## Ta2VO6 [P42/mnm], Sb substituting for Ta, 1 in 8
HSE06 hybrid DFT results
remark: not the ground state; doubtful: the cell isn't fully relaxed
calculated widest band gap in the vicinity of the Fermi level: 1.181 eV
calculated E_LUMO − E_HOMO: 1.181 eV
total magnetization of the cell: 10 μ_B
maximum site-projected spin moment: 2.344 μ_B

## LaMnF5 [C2/c]
HSE12 results
remark: not the ground state
calculated widest band gap in the vicinity of the Fermi level: 5.682 eV
calculated E_LUMO − E_HOMO: 5.682 eV
maximum site-projected spin moment: 4.439 μ_B

## Mg2RhBiO6 [R3]
r²SCAN+rVV10 results
calculated widest band gap in the vicinity of the Fermi level: 0.902 eV
calculated E_LUMO − E_HOMO: 0.119 eV

## CsAlF4 [P-62m], Al-site Zn, 1 in 6
r²SCANh results
calculated widest band gap in the vicinity of the Fermi level: 7.541 eV
calculated E_LUMO − E_HOMO: 1.220 eV
total magnetization of the cell: 1 μ_B
maximum site-projected spin moment: 0.283 μ_B

## andalusite (Al2SiO5), Si-site Bi, 1 in 4
HSE06 hybrid DFT results
calculated widest band gap in the vicinity of the Fermi level: 2.830 eV
calculated E_LUMO − E_HOMO: 1.192 eV
total magnetization of the cell: 1 μ_B
maximum site-projected spin moment: 0.211 μ_B
measured: undoped Al2SiO5 (andalusite, Pnnm): band gap = 9.2 eV (300 K, normal-incidence specular reflectance)

## K3BP2 [C2/c]
HSEsol results
calculated widest band gap in the vicinity of the Fermi level: 2.381 eV
calculated E_LUMO − E_HOMO: 2.381 eV

## β-SeO2
HSE06 hybrid DFT results
calculated widest band gap in the vicinity of the Fermi level: 5.198 eV
calculated E_LUMO − E_HOMO: 5.198 eV

## Cd5Zn3Se8 [Cm], neutral antisite Cd on the Zn sublattice (site 1 of 3), 32-atom cell
evGW0@r²SCAN results
calculated widest band gap in the vicinity of the Fermi level: 1.689 eV
calculated E_LUMO − E_HOMO: 1.689 eV

## wolframite-type ScNbO4
HSE06 hybrid DFT results
calculated widest band gap in the vicinity of the Fermi level: 5.146 eV
calculated E_LUMO − E_HOMO: 5.146 eV
measured: band gap = 4.8 eV (monoclinic wolframite-type, powder, UV-vis diffuse reflectance)

## Y3Sc2In2N7 [R3m]
r²SCAN0 results
calculated widest band gap in the vicinity of the Fermi level: 2.853 eV
calculated E_LUMO − E_HOMO: 2.853 eV

## WMo2S6, 2D form
WC results
calculated widest band gap in the vicinity of the Fermi level: 1.721 eV
calculated E_LUMO − E_HOMO: 1.721 eV

## LiCrS2 [C2/m]
DD-r²SCANH results
calculated widest band gap in the vicinity of the Fermi level: 2.151 eV
calculated E_LUMO − E_HOMO: 2.151 eV
maximum site-projected spin moment: 2.795 μ_B
measured: LiCrS2 (P-3m1): ordered moment = 2.26 μB (powder, for Cr, neutron diffraction)

## CaCu2O4 [Pmna], Cd substituting for Cu, 1 in 8
r2SCAN meta-GGA results
remark: doubtful
calculated widest band gap in the vicinity of the Fermi level: 0.582 eV

## Ca6S5 [C2/m]
HSE06 hybrid DFT results
calculated widest band gap in the vicinity of the Fermi level: 2.285 eV
calculated E_LUMO − E_HOMO: 0.938 eV

## Rb3LaCl6 [R-3]
r²SCAN0 results
calculated widest band gap in the vicinity of the Fermi level: 7.602 eV
calculated E_LUMO − E_HOMO: 7.602 eV

## SbSeCl, Cl-site I in a sheet, 1 in 12
HSE06 hybrid DFT results
calculated widest band gap in the vicinity of the Fermi level: 1.880 eV
calculated E_LUMO − E_HOMO: 1.880 eV

## CdZn6O7 [Imm2]
ωB97X results
calculated widest band gap in the vicinity of the Fermi level: 7.037 eV
calculated E_LUMO − E_HOMO: 7.037 eV

## Zn4STe3 [Amm2], neutral native Te interstitial, 32-atom cell
evGW0@PBEsol results
calculated widest band gap in the vicinity of the Fermi level: 1.765 eV
calculated E_LUMO − E_HOMO: 1.765 eV

## PbSnSeTe [R-3m], Te-site As (next to 6 Pb), 1 in 8
HSE06 hybrid DFT results
calculated widest band gap in the vicinity of the Fermi level: 0.251 eV
calculated E_LUMO − E_HOMO: 0.000 eV

## NaAg2BiBr6 [R3], neutral O interstitial, 30-atom cell
SOGGA11-X results
calculated widest band gap in the vicinity of the Fermi level: 5.120 eV
calculated E_LUMO − E_HOMO: 5.120 eV

## Sr2CaMoO6 [P21/c]
HSEsol results
calculated widest band gap in the vicinity of the Fermi level: 3.744 eV
calculated E_LUMO − E_HOMO: 3.744 eV
measured: optical gap = 2.7 eV (at room temperature, from the onset of optical absorption)

## Ag3PS4 [Pmn21]
rVV10 results
calculated widest band gap in the vicinity of the Fermi level: 0.893 eV
calculated E_LUMO − E_HOMO: 0.893 eV
measured: band gap = 2.43 eV (powder, diffuse reflectance)

## Ga3Al2BAs6 [P1]
r2SCAN meta-GGA results
calculated widest band gap in the vicinity of the Fermi level: 0.657 eV
calculated E_LUMO − E_HOMO: 0.657 eV

## orthorhombic YAlO3
HSE06 hybrid DFT results
calculated widest band gap in the vicinity of the Fermi level: 7.437 eV
calculated E_LUMO − E_HOMO: 7.437 eV